V$_{5}$Mn$_{5}$Si$_{6}$ (P31m), on the lattice of Nb5Mn5Si6
functional: r2SCAN
remark: doubtful
magnetic moment: 1.00 μB/atom

CuGaW2O8 (P2), -4.5% biaxial strain in the (001) plane, other dimensions held
functional: PBE
remark: doubtful
hole mass (harmonic mean over directions): 2.433 m_e

PtS2 (P-3m1)
functional: rVV10
lowest optical phonon at the zone centre (negative if imaginary): 273.1 cm⁻¹

CSi$_{3}$ (R3m), -2.4% biaxial strain in the (0001) plane
functional: MEAM (force field)
remark: doubtful: it relaxed to a cell whose proportions differ from the given one's by over 8%
volume: 14.7 Å³/atom

BaPbO3 (Imma), started as C2/m
functional: PBEsol
density: 8.330 g/cm³
mean distance to the nearest neighbour: 2.270 Å
lattice constant a: 6.020 Å
lattice constant b: 8.512 Å
lattice constant c: 6.109 Å
shortest distance from Pb to another atom: 2.169 Å
experiment: a = 6.02, b = 6.063, c = 8.501 Å (orthorhombic distorted perovskite, ceramic, 300 K, Ibmm setting, X-ray powder diffraction, on the paper's own axes); BaPbO3 (perovskite type): density 8.352 g/cm³ (X-ray cell volume)

K$_{6}$NbAsSe$_{8}$ (R3)
functional: PBEsol
volume: 30.9 Å³/atom

BaPbTi$_{2}$O$_{6}$ (P4/mmm)
functional: r2SCAN
remark: doubtful
hole mass (harmonic mean over directions): 1.099 m_e

W$_{3}$MoS$_{5}$Se$_{3}$ (Pm)
functional: rev-vdW-DF2
volume: 19.0 Å³/atom

alpha-lithium gallate, -1.5% uniaxial strain along [0001]
functional: PW91
energy relative to the unstrained cell: 1.317 meV/atom
uniaxial stress, positive in tension: -3.018 GPa

Ta3NbO10 (Pm), +2.4% biaxial strain in the (001) plane
functional: PET-MAD-S 1.6 (machine-learned potential)
volume: 18.8 Å³/atom

Ga$_{3}$AlN$_{3}$Sb (P3m1)
functional: PET-OMAD-S (machine-learned potential)
elastic constant C11: 220.0 GPa
elastic constant C12: 93.37 GPa
elastic constant C13: 28.84 GPa
elastic constant C33: 123.0 GPa
elastic constant C44: -39.04 GPa

Si3C2Ge (P3m1)
functional: MACE-MPA-0 (machine-learned potential)
volume: 13.4 Å³/atom

BaSrHf2O6 (P4/mmm), +1% uniaxial strain along [001], other dimensions held
functional: SCAN
calculated smallest direct gap: 4.413 eV

Hf2Sn2PI (P4mm)
functional: PET-OMat-S (machine-learned potential)
volume: 22.6 Å³/atom

Al$_{3}$P$_{2}$As (Pmm2), +1.2% shear strain between [001] and [100]
functional: PET-MAD-S 1.6 (machine-learned potential)
energy relative to the unstrained cell: 0.597 meV/atom
shear stress: 0.729 GPa

CuSnAlAs$_{2}$ (Pmmm)
functional: r2SCAN
calculated band gap: 0.00 eV

hexagonal diamond (carbon), +1.6% biaxial strain in the (0001) plane, other dimensions held
functional: PBE
calculated band gap: 3.47 eV
experiment: unstrained C (phase not stated): band gap 5.5 eV (293 K, insulating carbon)

CoNiGeSi (Pm), -0.8% uniaxial strain along [100]
functional: r2SCAN
density of states within about 0.2 eV of the Fermi level: 0.317 states/eV per atom

HfC (hafnium carbide) (P6$_{3}$mc)
functional: PET-OMat-S (machine-learned potential)
volume: 15.9 Å³/atom

WNbIr$_{2}$O$_{8}$ (Pmmm)
functional: PBE
formation energy: -1.54 eV/atom

SbNbAs2Cl2 (P-6m2)
functional: PBE+D3(BJ)
density: 5.793 g/cm³

InBN$_{2}$ (P$\bar{6}$m2)
functional: vdW-DF-C09
remark: doubtful: it relaxed to a cell whose proportions differ from the given one's by over 8%; without LO-TO splitting
highest zone-center phonon: 873 cm-1

RuMo$_{3}$Si$_{8}$ (Cmmm), -1% uniaxial strain along [010]
functional: PBEsol
volume: 14.9 Å³/atom

Na$_{2}$FBr (P4/mmm)
functional: PBEsol
density: 2.922 g/cm³
mean distance to the nearest neighbour: 2.721 Å
lattice constant a: 3.890 Å
lattice constant c: 5.442 Å
mean distance from the Na site to its 6 nearest neighbours: 2.741 Å

BiSbSe4 (Cmmm), on the lattice of BiVSe4
functional: PBEsol
mean distance to the nearest neighbour: 2.602 Å
mean distance from the Sb site to its 6 nearest neighbours: 2.597 Å

Cd2HgZn3S6 (P3m1)
functional: Stillinger-Weber (force field)
elastic constant C44: 26.88 GPa

matlockite-type BaFCl (P4/nmm), at 1 GPa
functional: rSCAN
hole mass (harmonic mean over directions): 1.553 m_e

Fe$_{2}$Co$_{2}$Pd (R3m)
functional: r2SCAN
remark: doubtful: two programs disagree under PBEsol
density of states within about 0.2 eV of the Fermi level: 0.830 states/eV per atom
spin polarisation near the Fermi level: -68.01 %

HfZrS$_{2}$Se$_{2}$ (P$\bar{3}$m1), +1% uniaxial strain along [1-100]
functional: MACE-MPA-0+D3(BJ) (machine-learned potential)
remark: without LO-TO splitting
highest zone-center phonon: 311 cm-1

rubidium-intercalated graphite (RbC$_{8}$), at 8 GPa
functional: r2SCAN
longest distance from Rb to its first shell of neighbours: 2.970 Å
change in volume: -10.62 %

Ca$_{2}$HgSb (Fm$\bar{3}$m), +3% biaxial strain in the (111) plane
functional: PET-OMat-S (machine-learned potential)
energy relative to the unstrained cell: 9.144 meV/atom
mean in-plane stress, positive in tension: 1.668 GPa

Zr$_{2}$GeSiO$_{8}$ (I$\bar{4}$), -3% biaxial strain in the (001) plane
functional: RPBE
calculated band gap: 4.43 eV